First-principles data

## yttrium platinum germanide YPt₂Ge₂ (space group #129), at 6 GPa
DFT (PBEsol) results
remark: without LO-TO splitting
top zone-centre optical mode: 291 1/cm

## yttrium germanide YGe₃ (space group #63), at 4 GPa
hybrid DFT (HSE06) results
mean density of states in a window of roughly ±0.2 eV centred on EF: 0.282 states/eV per atom

## Cr2Ru (space group Fd-3m)
DFT (r2SCAN) results
formation energy: 0.2 eV/atom

## rubidium silver lutetium fluoride Rb₂AgLuF₆ (space group #225)
PET-MAD-S 1.6 (machine-learned potential) results
longitudinal wave velocity of the polycrystalline aggregate: 3.523 km/s
aggregate shear-wave velocity VS: 1.652 km/s
Debye temperature from elastic wave velocities: 210.1 K

## titanium tungsten germanide TiW₅Ge₂ (space group #115), at 12 GPa
WC results
calculated band-gap energy: 0.0 eV

## MgVO3 (space group R-3), spins ferromagnetic
DFT (r2SCAN) results
magnetic moment: 0.2 Bohr magnetons per atom

## strontium tungsten fluoride SrWF₆ (space group #225)
DFT (r2SCAN) results
Hill-averaged Poisson ratio: 0.352

## Mo₃ReS₆Te₂ (space group #44), under biaxial strain of -0.75% in the (010) plane
r2SCAN+D3(BJ) results
mean density of states in a window of roughly ±0.4 eV centred on EF: 0.264 states/eV per atom
strain energy per atom: 1.491 meV/atom
mean biaxial stress (tension positive): -1.552 GPa

## NaMg₂AlSeS₃ (space group #8), under biaxial strain of -2% in the (010) plane
hybrid DFT (HSE06) results
conduction-band effective mass: 0.26 m_0

## intermetallic PtAu₄Cu₃ (space group #47), at the lattice parameters of NiAu₄Cu₃
PET-OMat-S (machine-learned potential) results
bulk elastic modulus: 191 GPa

## C₂Cl₄N₃P (space group #63), at 0.5 GPa
HSE06+D3 results
calculated band-gap energy: 4.9 eV

## Y5N (space group R-3m)
SevenNet-l3i5 (machine-learned potential) results
volume: 27 Å³ per atom

## CsRbLi₂Cd₂Te₄ (space group #21)
hybrid DFT (HSE06) results
conduction-band effective mass: 0.19 m_0

## 4H hexagonal Ag
DFT (r2SCAN) results
a-axis length: 2.891 Å
c lattice constant: 9.572 Å
ρ: 10.34 g cm⁻³
nearest-neighbor distance averaged over all atoms: 2.891 Å
minimum distance from Ag to its nearest neighbors: 2.891 Å
longest Ag–neighbour distance in the first coordination sphere: 2.918 Å
experiment: a = 2.886, c = 10 Å (diffraction); Ag (Fm-3m): density 10.49 g/cm³ (at STP)

## CaO (space group Pm-3m), at 6 GPa
DFT (r2SCAN) results
volume: 12 Å³ per atom
experiment: CaO (Fm-3m) at ambient pressure: volume 13.97 Å³/atom (293 K, diffraction)

## copper tantalum oxide CuTa₂O₆ (space group #113)
HLE17 results
magnetic moment: 0.1 Bohr magnetons per atom